Cs2Ag2Ni(SCN)6·2H2O (P21/c): calculated and measured properties

### Volume
| source | value | notes |
|---|---|---|
| r2SCAN+rVV10 | 17.46 Å³/atom | calculated |
| experiment | 18.75 Å³/atom | 293 K, diffraction |